DFT results

According to PBE, the indium gallium aluminum antimonide In2GaAlSb4 (R3m) has a crystal density of 5.075 g/cc, a mean nearest-neighbor separation of 2.741 Å, a unit-cell parameter a of 4.549 Å, a cell length c of 44.55 Å and a ⟨dNN⟩ (Sb site, 4-fold coordination) of 2.787 Å.
As measured, GaTe (P63/mmc) has a = 4.06, c = 16.96 Å (GaS type). As measured, GaTe (monoclinic, C2/m) has a density of 5.44 g/cm³. According to PBE+D3(BJ), hexagonal GaTe (P6_3/mmc) has a crystal density of 5.476 g/cc, a mean nearest-neighbor separation of 2.563 Å, a unit-cell parameter a of 4.073 Å, a cell length c of 16.66 Å and a shortest interatomic distance involving Ga of 2.447 Å.
According to LDA, the indium gallium phosphide In2GaP3 (I-4m2) has a crystal density of 4.720 g/cc, a mean nearest-neighbor separation of 2.441 Å, a unit-cell parameter a of 4.013 Å, a cell length c of 17.14 Å and a ⟨dNN⟩ (P site, 4-fold coordination) of 2.465 Å.
According to PBEsol, the lutetium platinum nickel silicide LuPtNiSi2 (I4mm) has a crystal density of 10.40 g/cc, a mean nearest-neighbor separation of 2.445 Å, a unit-cell parameter a of 3.904 Å, a cell length c of 10.17 Å and a ⟨dNN⟩ (Lu site, 18-fold coordination) of 3.198 Å.
According to PBE+D3(BJ), the tantalum hafnium selenide TaHfSe4 (P-6m2) has a crystal density of 8.226 g/cc, a mean nearest-neighbor separation of 2.638 Å, a unit-cell parameter a of 3.526 Å, a cell length c of 12.66 Å and a ⟨dNN⟩ (Hf site, 6-fold coordination) of 2.656 Å.
According to PBEsol, Zn6S3SeTe2 (P3m1) has a crystal density of 5.045 g/cc, a mean nearest-neighbor separation of 2.390 Å, a unit-cell parameter a of 3.987 Å, a cell length c of 19.67 Å and a ⟨dNN⟩ (Zn site, 4-fold coordination) of 2.452 Å.
According to r2SCAN, LaRu4P12 (Im-3) (-1% uniaxial strain along [001]) has a crystal density of 5.779 g/cc, a mean nearest-neighbor separation of 2.349 Å, a shortest Ru nearest-neighbour distance of 2.352 Å, a first-shell Ru bond distance (max.) of 2.365 Å and a ⟨ε⊥⟩ of 0.254 %.
At the r2SCAN level, the mercury lead oxide HgPbO3 (R32) shows a crystal density of 10.33 g/cc, a mean nearest-neighbor separation of 2.212 Å, a unit-cell parameter a of 5.842 Å, a cell length c of 14.87 Å and a ⟨dNN⟩ (Pb site, 6-fold coordination) of 2.214 Å.
According to PBE, Zr3LaSrLiO9 (P3m1) has a crystal density of 4.966 g/cc, a mean nearest-neighbor separation of 2.108 Å, a unit-cell parameter a of 5.852 Å, a cell length c of 7.343 Å and a ⟨dNN⟩ (Zr site, 6-fold coordination) of 2.100 Å.
According to PBE, AgAl5Te8 (F-43m) has a crystal density of 5.214 g/cc, a mean nearest-neighbor separation of 2.730 Å, a unit-cell parameter a of 11.72 Å and a ⟨dNN⟩ (Te site, 4-fold coordination) of 2.802 Å.
As measured, YTaO4 (C2/c) has b = 10.931 Å (powder X-ray diffraction, on the paper's own axes). As measured, YTaO4 (phase not stated) has a density of 7.5 g/cm³ (Nb-activated phosphor). At the PBEsol level, M-YTaO4 (C2/c) shows a crystal density of 7.641 g/cc, a mean nearest-neighbor separation of 1.966 Å, a unit-cell parameter a of 6.937 Å, a b of 10.90 Å, a cell length c of 5.042 Å and a conventional unit cell angle β of 130.4 deg.
According to r2SCAN, CSi7 (I-42m) has a crystal density of 2.527 g/cc, a mean nearest-neighbor separation of 2.096 Å, a unit-cell parameter a of 5.173 Å, a cell length c of 10.24 Å and a ⟨dNN⟩ (C site, 4-fold coordination) of 1.947 Å.
According to PBEsol, Cs2BaSnI6 (P4/m) has a crystal density of 4.303 g/cc, a mean nearest-neighbor separation of 3.311 Å, a unit-cell parameter a of 8.705 Å, a cell length c of 6.534 Å and a ⟨dNN⟩ (Ba site, 6-fold coordination) of 3.325 Å.
At the PBEsol level, ordered Ta0.6Nb0.4P (Cm) shows a crystal density of 9.466 g/cc, a mean nearest-neighbor separation of 2.518 Å, a unit-cell parameter a of 14.44 Å, a b of 3.283 Å, a cell length c of 6.587 Å and a conventional unit cell angle β of 97.06 deg.
According to PBEsol, ordered Sn0.5Ge0.5 (P6_3/mmc) has a crystal density of 6.687 g/cc, a mean nearest-neighbor separation of 2.876 Å, a unit-cell parameter a of 3.998 Å, a cell length c of 6.863 Å and a shortest interatomic distance involving Sn of 2.876 Å.
According to PBEsol, CuSiC (F-43m) has a crystal density of 4.914 g/cc, a mean nearest-neighbor separation of 2.249 Å, a unit-cell parameter a of 5.194 Å and a ⟨dNN⟩ (Cu site, 8-fold coordination) of 2.249 Å.
At the PBEsol level, the gold lithium chloride AuLi2Cl3 (Cmcm) shows a crystal density of 4.766 g/cc, a mean nearest-neighbor separation of 2.435 Å, a unit-cell parameter a of 3.639 Å, a b of 20.21 Å, a cell length c of 6.012 Å and a ⟨dNN⟩ (Li site, 5-fold coordination) of 2.528 Å.
At the PBEsol level, In3GaAl2Sb6 (P3m1) shows a crystal density of 5.212 g/cc, a mean nearest-neighbor separation of 2.720 Å, a unit-cell parameter a of 4.480 Å, a cell length c of 21.97 Å and a ⟨dNN⟩ (Sb site, 4-fold coordination) of 2.746 Å.
At the PBEsol level, Sb2AlAs3 (P3m1) (remark: doubtful) shows a crystal density of 4.698 g/cc, a cell length c of 12.96 Å and a ⟨dNN⟩ (Sb site, 4-fold coordination) of 2.874 Å.
At the PBE+D3(BJ) level, ordered MoSe1.75S0.25 (Cm) shows a crystal density of 6.897 g/cc, a mean nearest-neighbor separation of 2.495 Å, a unit-cell parameter a of 25.95 Å, a b of 3.261 Å, a cell length c of 5.647 Å and a conventional unit cell angle β of 102.6 deg.
At the PBE level, the hafnium carbide Hf8C5 (R-3m) shows a crystal density of 12.41 g/cc, a mean nearest-neighbor separation of 2.275 Å, a unit-cell parameter a of 6.564 Å, a cell length c of 16.01 Å and an average distance from the Hf site to its first coordination shell of 2.288 Å.
When Gd2O2S (P-3m1) is measured, the density is 7.3 g/cm³ (Tb-activated phosphor). At the PBEsol level, Gd2O2S (I4/mmm) shows a crystal density of 7.454 g/cc, a mean nearest-neighbor separation of 2.423 Å, a unit-cell parameter a of 3.765 Å, a cell length c of 11.90 Å and a ⟨dNN⟩ (S site, 22-fold coordination) of 3.509 Å.
At the PBEsol level, ordered Mg0.2Zn0.8Se (R3m) shows a crystal density of 4.884 g/cc, a mean nearest-neighbor separation of 2.451 Å, a unit-cell parameter a of 4.024 Å, a cell length c of 49.50 Å and a ⟨dNN⟩ (Mg site, 4-fold coordination) of 2.531 Å.
At the PBEsol level, ordered Sc0.75Ga0.25N (P-3m1) shows a crystal density of 4.269 g/cc, a mean nearest-neighbor separation of 2.097 Å, a unit-cell parameter a of 3.633 Å, a cell length c of 17.74 Å and a ⟨dNN⟩ (Sc site, 4-fold coordination) of 2.121 Å.
At the PBEsol level, ordered Cd0.5Hg0.5Se (R3m) shows a crystal density of 6.838 g/cc, a mean nearest-neighbor separation of 2.646 Å, a unit-cell parameter a of 4.328 Å, a cell length c of 42.30 Å and a ⟨dNN⟩ (Se site, 4-fold coordination) of 2.648 Å.
According to PBEsol, the Co-Ru compound CoRu (P2/m) has a crystal density of 11.30 g/cc, a mean nearest-neighbor separation of 2.517 Å, a unit-cell parameter a of 4.385 Å, a b of 2.569 Å, a cell length c of 8.473 Å and a conventional unit cell angle β of 99.92 deg.
According to PBEsol, AgHV2O6 (R3) has a crystal density of 4.880 g/cc, a mean nearest-neighbor separation of 1.693 Å, a unit-cell parameter a of 4.775 Å, a cell length c of 15.86 Å and a ⟨dNN⟩ (Ag site, 3-fold coordination) of 2.281 Å.
According to PBE, Sc3B2N5 (C2/m) has a crystal density of 3.634 g/cc, a mean nearest-neighbor separation of 1.866 Å, a unit-cell parameter a of 10.63 Å, a b of 2.892 Å, a cell length c of 7.696 Å and a conventional unit cell angle β of 119.0 deg.
In the lab, Os4SrSb12 (Im-3) shows a = 9.322 Å (filled skutterudite). According to PBE, filled skutterudite Os4SrSb12 has a crystal density of 9.098 g/cc, a mean nearest-neighbor separation of 2.714 Å, a unit-cell parameter a of 9.447 Å and a ⟨dNN⟩ (Sr site, 12-fold coordination) of 3.554 Å.
According to rev-vdW-DF2, Ge2As2O5 (P-3m1) has a crystal density of 5.249 g/cc, a mean nearest-neighbor separation of 2.212 Å, a unit-cell parameter a of 3.271 Å, a cell length c of 12.81 Å and a ⟨dNN⟩ (As site, 3-fold coordination) of 2.073 Å.
According to PBEsol, the ruthenium tungsten oxide RuWO5 (Amm2) has a crystal density of 6.758 g/cc, a mean nearest-neighbor separation of 1.881 Å, a unit-cell parameter a of 3.734 Å, a b of 3.908 Å, a cell length c of 12.29 Å and a ⟨dNN⟩ (Ru site, 6-fold coordination) of 1.956 Å.
In the lab, ThPb (tetragonal, related to α-ThSi2, I41/amd) shows a density of 12.51 g/cm³ (X-ray density, X-ray powder diffraction). At the r2SCAN level, the Th-Pb compound ThPb (Pm-3m) shows a crystal density of 11.99 g/cc, a mean nearest-neighbor separation of 3.406 Å, a unit-cell parameter a of 3.933 Å and a shortest interatomic distance involving Pb of 3.406 Å.